Cr₄MnFeB₄ (P4/m)
functional: LDA
remark: doubtful: it includes the strain energy of another functional's geometry
E_f: -0.5 eV atom⁻¹

Na₂FeC₂O₆ (R3̄)
functional: PBE+U
E_f: -2.0 eV atom⁻¹

ScGa₂AlN₄ (P4̄2m)
functional: MACE-MPA-0+D3(BJ) (machine-learned potential)
E_f: -1.1 eV atom⁻¹

GaCu₂InO₄ (P2/m)
functional: PBE
E_f: -1.2 eV atom⁻¹

BaCuOF (P4/nmm)
functional: revPBE
E_f: -2.1 eV atom⁻¹

In₂ScAlN₄ (R3m)
functional: PBEsol
E_f: -0.7 eV atom⁻¹

Mg3ZnS4 (Cm)
functional: r²SCAN
remark: doubtful: it includes the strain energy of another functional's geometry
E_f: -1.5 eV atom⁻¹

Sr₂NiGe₂Si (Fddd)
functional: PBE
E_f: -0.5 eV atom⁻¹

LaFe₂BiO₆ (R32)
functional: PBE
remark: doubtful: it includes the strain energy of another functional's geometry
E_f: -1.9 eV atom⁻¹

Cs₂GeSnBr₂Cl₄ (I4/mmm)
functional: PET-MAD-S 1.6 (machine-learned potential)
E_f: -1.5 eV atom⁻¹

Ge₂Bi₂Te₅ (R3m)
functional: rev-vdW-DF2
E_f: -0.1 eV atom⁻¹
observed: Ge2Bi2Te5 (P-3m1): formation enthalpy = -0.2418 eV/atom (powder, 298 K, EMF of concentration cells)

Ba₃SnTi₂O₉ (P4/mmm)
functional: MACE-MPA-0 (machine-learned potential)
E_f: -2.9 eV atom⁻¹